DFT results

Calculations on Tl2C2O5 (C2/c, No. 15) with r2SCAN+rVV10 yield an average volume per atom of 15.0 Å3/atom. With DFT-r2SCAN, we obtain for LaBi2 (Pnnm) (no spin) an average volume per atom of 32.7 Å3/atom. Calculations on YOBr (yttrium oxide bromide) (P4/nmm, No. 129) with rev-vdW-DF2 yield an average volume per atom of 20.5 Å3/atom. Measurements on CsLiSO4 (Pnma) find a volume of 16.19 Å³/atom (diffraction). Calculations on CsLiSO4 (caesium lithium sulphate) (Pnma, No. 62) with DFT-r2SCAN yield an average volume per atom of 16.1 Å3/atom. With r2SCAN+rVV10, we obtain for SrCoN (P42/mmc, No. 131) an average volume per atom of 16.7 Å3/atom. Calculations on PtSi39 (I-4) with r2SCANh yield an average volume per atom of 20.0 Å3/atom. With r2SCAN+rVV10, we obtain for Hf2Bi (C2/m, No. 12) an average volume per atom of 23.4 Å3/atom. With DFT-r2SCAN, we obtain for La2Sn2O7 (Fd-3m) an average volume per atom of 14.0 Å3/atom.